Computed values

Formula; Space group; Method; Maximum site-projected spin moment [μ_B]; experiment
FeAg₃Li₂F₈; R3̄m, no. 166; PBE+U; 4.430; -
Sn₆Mn₆Hf; P6/mmm, no. 191; optB88-vdW; 2.213; ordered moment 2.18 μB (for Mn, at 2 K, by neutron diffraction)